Experiment gives InSe (P-6m2) an optical gap of 1.9 eV (film, 2 layers, 300 K, photoluminescence). Within HSE06@PBE, an ultrathin sheet of epsilon-indium monoselenide (#187) (2 ML) is found to have a theoretical smallest direct gap of 1.678 eV.
Experiment gives Ag (Fm-3m) a mean surface energy of 1.14 J/m². The (0001) surface of 4H-Ag (P63/mmc) (4.7 Å film) was studied in SCC-DFTB (tight binding), where its surface energy equals 1.0 J/m2.